Simulation summary

We ran DFT-PBE on La₂MoN₂O₂ in P6̄m2 (at 5 GPa) and found that its V/N is 15 Å³/atom.
We ran SevenNet-l3i5 (machine-learned potential) on B2 NiAl in Pm-3m and found that its longitudinal sound speed in the polycrystalline material is 6.139 km/s, its transverse wave speed c_T in a polycrystalline solid is 2.765 km/s and its elastic-constant Debye temperature T_D is 405.2 K.
When Mg₆ZnO₇ in R3̄m (+1% biaxial strain in the (11-20) plane, other dimensions held) is calculated with PET-OMAD-S+D3(BJ) (machine-learned potential), the E_strain is 2.486 meV atom⁻¹ and the mean in-plane normal stress in the tension-positive convention is 4.266 GPa.
We ran PBE+D3(BJ) on TiPBr in P3m1 (-0.5% biaxial strain in the (0001) plane) and found that its E_strain is 0.565 meV atom⁻¹ and its mean in-plane normal stress in the tension-positive convention is -0.678 GPa.
We ran DFT (LDA) on Cu₄Zn₄AsP₃ in P4̄3m (-1.5% biaxial strain in the (001) plane) and found that its density of states within about 0.4 eV of the Fermi energy is 0.089 states/eV per atom and its mean in-plane normal stress in the tension-positive convention is -1.421 GPa.
When TaVN₂ in P6̄m2 (+1% biaxial strain in the (0001) plane) is calculated with DFT-PBEsol, the lowest q = 0 optical phonon frequency ν_opt (minus sign if imaginary) is 223.6 1/cm.
When Cr2Tl in I4/mmm (+0.5% uniaxial strain along [001]) is calculated with DFT-PBEsol (remark: without LO-TO splitting), the highest phonon wavenumber at q = 0 (without LO–TO splitting) is 334 1/cm.
We ran MACE-MPA-0+D3(BJ) (machine-learned potential) on ordered In₀.₇₅Ga₀.₂₅Se in P3m1 and found that its V/N is 29 Å³/atom.
We ran SevenNet-l3i5 (machine-learned potential) on Pt₃Pd₅Si₈ in Pm (+1.2% shear strain between [001] and [010]) and found that its E_strain is 0.238 meV atom⁻¹ and its shearing stress (τ) is 0.414 GPa.
We ran PBEsol0 on Ba₃In₂O₆ in I4/mmm and found that its calculated direct band gap is 3.464 eV.
We ran PET-OMat-S (machine-learned potential) on Au₂Cu₂In₃Sn in Pmm2 (-2% biaxial strain in the (010) plane) and found that its E_strain is 4.667 meV atom⁻¹ and its mean in-plane normal stress in the tension-positive convention is -1.723 GPa.
We ran MACE-MPA-0 (machine-learned potential) on CoCuAl₂ in P3m1 and found that its bulk modulus B_0 is 124 GPa.
We ran EAM (force field) on Co₃Pd₂Ni₂ in R3m (+0.8% biaxial strain in the (0001) plane) and found that its V/N is 12 Å³/atom.
When AgCuIn₄ in I422 (+2% uniaxial strain along [001]) is calculated with PET-MAD-S 1.6 (machine-learned potential), the E_strain is 1.317 meV atom⁻¹ and the uniaxial stress (+ tensile, − compressive) is 0.984 GPa.
In experiments on MgO (Fm-3m), the volume is 9.34 Å³/atom (diffraction). When MgO in F-43m is calculated with DFT (LDA), the V/N is 12 Å³/atom.
We ran r²SCAN+rVV10 on GeSnO2 in P4mm (on the lattice of CdSnO2) and found that its effective mass of electrons is 0.28 m0.
When Sc₂GeSiO₇ in Cm is calculated with DFT-PBEsol, the formation energy per atom is -2.9 eV atom⁻¹.
We ran DFT-PBE on a sheet of Sn₃ZnO₄ (remark: doubtful) and found that its electron affinity is 2.5 eV.
We ran DFT-PBE on K₃TaNb₂O₉ in Cmmm (+1.6% biaxial strain in the (001) plane, other dimensions held) and found that its calculated direct band gap is 1.774 eV.
In the lab, ZnS (F-43m) shows a volume of 19.78 Å³/atom (diffraction). When zinc blende ZnS in F4̄3m is calculated with Stillinger-Weber (force field), the V/N is 20 Å³/atom.
We ran r²SCAN+D3(BJ) on MoReSe₄ in P6̄m2 and found that its density of states within about 0.2 eV of the Fermi energy is 0.603 states/eV per atom.
Experiment gives unstrained GaSb0.5As0.5 (alloy, F-43m) a band gap of 0.81 eV. When CuAu-I-type GaSb₀.₅As₀.₅ (+0.75% biaxial strain in the (100) plane) is calculated with DFT-r2SCAN (remark: doubtful: the gap is so narrow that the bands may be crossed or inverted), the calculated direct band gap is 0.145 eV.
We ran CHGNet 0.3.0 (machine-learned potential) on ScInO₃ in P6₃/mmc (+3% biaxial strain in the (10-10) plane) and found that its V/N is 14 Å³/atom.
When CdZnGa₄O₈ in F4̄3m is calculated with DFT-PBEsol (remark: doubtful), the harmonic mean of the directional hole effective masses is 2.056 m0, the Poisson's ratio ν_H in the Hill approximation is 0.339 and the longitudinal sound speed in the polycrystalline material is 6.468 km/s.
When Ca₃Ga₈ in Immm is calculated with DFT-PBEsol, the V/N is 21 Å³/atom.
When PbSc₂TiO₆ in R32 is calculated with DFT-r2SCAN, the a is 5.584 Å, the lattice parameter c is 14.24 Å, the ρ_calc is 5.713 g cm⁻³, the mean nearest-neighbour distance is 1.975 Å, the shortest O nearest-neighbour distance is 1.831 Å and the longest O bond length in the first coordination shell is 2.009 Å.
When a sheet of ZrNBr (+2% biaxial strain in its plane) is calculated with DFT (LDA), the harmonic mean of the directional hole effective masses is 1.606 m0, the E_strain is 10.57 meV atom⁻¹ and the average in-plane stress (tensile positive) is 4.300 N/m.
We ran DFT (LDA) on ordered Zn₀.₈Hg₀.₂S in I4̄m2 and found that its elastic-constant Debye temperature T_D is 285.6 K.
We ran DFT-PBE on WCrO₆ in P4/mmm (-3% biaxial strain in the (001) plane, other dimensions held) and found that its net magnetic moment μ is 0.0 μB/atom.
We ran DFT-PBE on a sheet of BiCl₃ (-0.8% uniaxial strain in its plane, at right angles to a shortest lattice vector) and found that its calculated direct band gap is 3.383 eV.
When CSi₃ in P3m1 is calculated with DFT-r2SCAN, the C13 is 67.93 GPa, the C33 is 345.9 GPa, the C44 is 78.17 GPa, the Poisson's ratio ν_H in the Hill approximation is 0.241, the H_V (empirical estimate) is 11.31 GPa and the longitudinal sound speed in the polycrystalline material is 8.993 km/s.
We ran EAM (force field) on PdNi2 in I4/mmm (remark: without LO-TO splitting) and found that its highest phonon wavenumber at q = 0 (without LO–TO splitting) is 251 1/cm.